Au5Cr3 (Cmmm), Cu(Cr) center (8-fold site), 8.33% Cu doping
functional: DFT (r2SCAN)
remark: not the ground state
a: 7.493 Å
lattice parameter b: 8.449 Å
lattice parameter c: 4.270 Å
doped-site bond distance d_avg, averaged over the 8 nearest neighbours: 2.729 Å
relative change in mean atomic volume: -0.990 %

GaIn3AsPSb2 (Amm2)
functional: hybrid DFT (HSE06)
formation enthalpy: -0.23 eV atom⁻¹

CoOsBaO6 (P312), neutral H(i) center, supercell of 27 atoms
functional: DFT (r2SCAN)
calculated maximum gap around the Fermi energy: 0.333 eV
calculated energy gap between occupied and unoccupied states: 0.333 eV

MnLuO3 (Pnma)
functional: DFT (PBEsol)
calculated maximum gap around the Fermi energy: 0.723 eV
calculated energy gap between occupied and unoccupied states: 0.000 eV
measured: MnLuO3 (P63cm): band gap = 1.1 eV (single crystal, onset of optical conductivity)

SnMg4SiO8 (P3m1), neutral V(Mg) center (site 2 of 2), supercell of 42 atoms
functional: DFT (r2SCAN)
net magnetic moment of the simulation cell (spin only): 2 Bohr magnetons
maximum site-projected spin moment: 0.489 Bohr magnetons

LaPd4Ge2 (P42/mnm), Al substituting for Ge, 1 in 8
functional: PET-OMat-S (machine-learned potential)
substitution energy: -0.19 eV

ZnN6 (P1), neutral Ag(i) center, zinc-rich, 28 atoms/cell
functional: hybrid DFT (HSE06)
remark: doubtful: it includes the strain energy of another functional's geometry
formation energy: 3.05 eV

ordered Zr0.25Ti0.75N(100) surface (I4/mmm), thickness t = 6.5 Å
functional: DFT (r2SCAN)
average nearest-neighbor distance ⟨dNN⟩: 2.078 Å
film thickness (nucleus to nucleus): 4.533 Å
minimum distance between any two atoms: 2.005 Å

Al3AgMn2 (P4/mmm)
functional: DFT (r2SCAN)
a: 2.767 Å
lattice parameter c: 11.25 Å

Mn3Sb, (111)-oriented slab, thickness ~9 Å, Ni replacing the outermost Mn atoms
functional: DFT-LDA
workfunction: 4.81 eV

NbYO4(010) surface (P2/c), thickness t = 10.8 Å
functional: BEEF-vdW
electron affinity (EA): 4.02 eV

Zr3Hf2YN6 (P-1), neutral V(Zr) center (site 2 of 2), supercell of 36 atoms
functional: hybrid DFT (HSE06)
DOS near EF (about ±0.4 eV): 0.208 states/eV per atom

C15 Fe2Yb, neutral V(Yb) center, supercell of 24 atoms
functional: MGGAC
remark: 4f moments left out
spin polarisation of the electronic states near the Fermi level: -73.28 %
net magnetic moment of the simulation cell (spin only): 40.21 Bohr magnetons
maximum site-projected spin moment: 2.770 Bohr magnetons

Cd4SnS5 (I4/mmm), neutral S vacancy (next to 2 Cd and 4 Sn), 50-atom cell
functional: r²SCAN+D3(BJ)-ATM
DOS near EF (about ±0.4 eV): 0.101 states/eV per atom

ZrBaO3 (I4/mcm)
functional: hybrid DFT (HSE06)
calculated maximum gap around the Fermi energy: 4.726 eV
calculated energy gap between occupied and unoccupied states: 4.726 eV
measured: ZrBaO3 (cubic perovskite, Pm-3m): band gap = 4.74 eV (UV-visible transmittance)

WFr2OCl5(100) surface (I4mm), thickness t = 7.1 Å
functional: DFT (PBEsol)
workfunction: 4.27 eV